DFT results

ordered ZnTe0.25Se0.75 in No. 160, temperature: 300 by hybrid DFT (HSE06) => c-axis lattice thermal conductivity at room temperature from the Boltzmann transport equation with HSE06 9.37 W/(m·K)
Mg4 Pd1 Sr1(101) in No. 51 by DFT (r2SCAN) => WF 3.04 eV
O4 Sr1 Te1 in No. 60 by r2SCANh => magnetic moment per atom 0.00 μB/atom
Sc1 Se2 Y1 in No. 160 by r2SCAN+rVV10 => E_f -1.93 eV per atom
B2 CaCd in No. 221, spin-orbit: if heavy by DFT (r2SCAN) => lowest principal value of ρe-ph at room temperature from r2SCAN with any correction for spin-orbit interaction 10.79 micro-ohm cm, resistivity anisotropy ρ_max/ρ_min (r2SCAN, with any spin-orbit correction) 1.00, r2SCAN Ziman electron-phonon resistivity at 77 K, SOC-corrected where applicable 2.35 micro-ohm cm, phonon-limited TCR at room temperature (r2SCAN, including any SOC correction) 0.343 % per K, Drude relaxation time at room temperature 10.8 fs, intraband plasma energy at the r2SCAN level 6.48 eV
2H-YCuO2 in No. 194 by r2SCAN+U+rVV10 => bulk modulus B 129 GPa
rock-salt ZrN in Fm-3m by DFT (r2SCAN) => r2SCAN electron-phonon resistivity at room temperature in the lowest-resistivity direction 14.45 micro-ohm cm, ρ_max/ρ_min over crystal directions in r2SCAN 1.00, electrical resistivity due to phonon scattering at 77 K, calculated with Ziman's formula and the r2SCAN functional 1.39 micro-ohm cm, phonon-limited (1/ρ)(dρ/dT) at room temperature from r2SCAN 0.421 % per K, τ_Drude (300 K, r2SCAN) 4.3 fs, intraband plasma energy at the r2SCAN level 8.90 eV; vs measured: ZrN (Fm-3m): plasma energy 7.66 eV (film, 295 K, Drude-Lorentz fit to published optical spectra)
Bi2 S1 Se2 in No. 62 by r2SCAN's bands fitted to HSE06's (with spin-orbit coupling) => HSE06+SOC band gap of the bands used 1.00 eV